First-principles data

Q: What does r²SCAN give for Nb3Fe8Pt (space group P3m1)?
A: The volume scaling exponent of the magnetic moment is 1.13 and the bulk modulus (K) is 170 GPa.

Q: What does r²SCAN give for Co3 Ge1 Zr2 (space group R-3m, #166)?
A: The 4d orbital population per Zr atom (occupied states) is 3.2, the zirconium 4d band centre (filled states only, Fermi level at zero) is -2.38 eV, the 3d orbital population per Co atom (occupied states) is 7.9, the cobalt 3d band centre (filled states only, Fermi level at zero) is -1.76 eV, the 4s orbital population per Ge atom (occupied states) is 1.3 and the germanium 4s band centre (filled states only, Fermi level at zero) is -9.87 eV.

Task: estimate the r²SCAN result for B1 Sc6 Sn2 (space group Fm-3m, #225).
Answer: L* value 75, CIE 1976 a* coordinate -1, CIELAB b* 3 and CIELAB chroma 3

Task: estimate the r²SCAN result for Ho1 Re2 (space group P63/mmc, #194) (remark: 4f levels left out).
Answer: calculated bandgap energy 0.00 eV

Q: What does r2SCAN+rVV10 give for Ce1 Cs3 Te6 U2 (space group C2/m, #12)?
A: The conduction-band density-of-states effective mass is 1.1 m_e, the CB effective density of states at 300 K is 2.7e+19 cm^-3, the splitting between the lowest CB and the next like-spin CB is 0.05 eV, the E_CBM(opposite spin) − E_CBM is 0.30 eV, the mh is 12 m_e and the density-of-states mass md* for holes is 12 m_e.

Q: What does r²SCAN give for Al20 Ca1 V2 (space group Fd-3m, #227)?
A: The average Bader charge of Ca is 1.25 e, the average Bader charge of V is -0.36 e and the average Bader charge of Al is -0.03 e.

Task: estimate the HSE result for Mg2 O8 Sn3 (space group C2/m, #12).
Answer: calculated min. direct gap 4.37 eV, calculated Eg (with SOC) 4.17 eV and calculated min. direct gap (incl. SOC) 4.37 eV

Q: What does r2SCAN+rVV10 give for Rb2MgPu2S6 (space group C2/m)?
A: The hole effective mass at 4° from the a axis is 1.7 m_e, the hole effective mass along b is 4.2 m_e and the valence-band hole effective mass at an angle of 4° to the reciprocal axis c* is 16 m_e.

Task: estimate the r²SCAN result for In1 Rh2 Si1 (space group Cmcm, #63).
Answer: calculated bandgap energy 0.00 eV

Task: estimate the r2SCAN+rVV10 result for S8 Ti1 Tl3 U3 (space group R-3m, #166).
Answer: DOS(EF) (with SOC) 0.35 per eV per atom

Q: What does r²SCAN give for Ga2 Pt3 (space group P63/mmc, #194)?
A: The average volume per atom is 16.7 Å³/atom.

Task: estimate the r2SCAN+U result for MnCr2O4 (manganese chromite) (space group Fd-3m, #227).
Answer: band gap pressure coefficient -2.9 meV/GPa, calculated V(dE_g/dV) 0.55 eV, volume scaling exponent of the magnetic moment 0.23 and bulk modulus (K) 187 GPa
In the lab, it shows a bulk modulus of 212 GPa (powder, 300 K, synchrotron XRD in helium-loaded diamond-anvil cell).

Q: What does r²SCAN give for Ga1 In1 Mg6 (space group P4/mmm, #123) (remark: metallic, and in good metals electrons carry most of the heat)?
A: The Pugh ratio (K/G) is 1.99, the longitudinal sound velocity is 4.86 km s⁻¹, the S-wave velocity VS is 2.67 km s⁻¹, the mean acoustic wave velocity is 2.97 km s⁻¹, the Debye temp. is 320 K and the minimum lattice thermal conductivity is 0.74 W/m-K.

Task: estimate the r²SCAN result for Sr3Cu4Al4 (space group I-43m) (remark: elastically unstable).
Answer: C11 115 GPa, C12 30.2 GPa and C44 -4.5 GPa

Q: What does r²SCAN give for Pd1 Rh4 Ta5 (space group P4/mmm, #123)?
A: The L* value is 80, the CIE 1976 a* coordinate is -4, the CIELAB b* is 0.00 and the CIELAB chroma is 4.

Task: estimate the r2SCAN+U result for C8H8N2Na2O14U (space group P-1, #2).
Answer: C44 21.2 GPa, C55 14.9 GPa, C66 26.4 GPa, C14 2.1 GPa, C15 -12.2 GPa and C16 -15.0 GPa